DFT results

## BiSe in P4/nmm
r²SCAN+rVV10 results
formation enthalpy: -0.15 eV/atom
experimental value: BiSe (P-3m1): formation enthalpy = -48.1 kJ/mol (298.15 K, direct synthesis calorimetry)

## trigonal TiAl7B4 in P-3m1
DFT (r2SCAN) results
hyperbolic bandwidth: 0.00 eV
CIELAB chroma C*_ab: 2
L*: 93
CIELAB red–green component: 1
colour coordinate b*: 2
lowest of the three principal plasma energies: 4.03 eV

## w-boron nitride in P6_3mc
G0W0@r²SCAN results
lowest direct QP gap from one-shot GW starting from r2SCAN: 10.81 eV
difference between the direct and fundamental band gaps (G0W0 from r2SCAN): 3.44 eV
experimental value: BN (hexagonal layered, P63/mmc): smallest direct gap = 6.36 eV (film, 300 K, photocurrent excitation spectroscopy)

## tetragonal Mg2Au2InGa in P-4m2
DFT (r2SCAN) results
lowest of the three principal plasma energies: 7.18 eV
flat-surface solar absorptance: 21 %
−ε_1/ε_2 at 633 nm: 2.90
reflectivity R(λ = 633 nm): 86 %
luminous transmittance in daylight (10 nm film): 49 %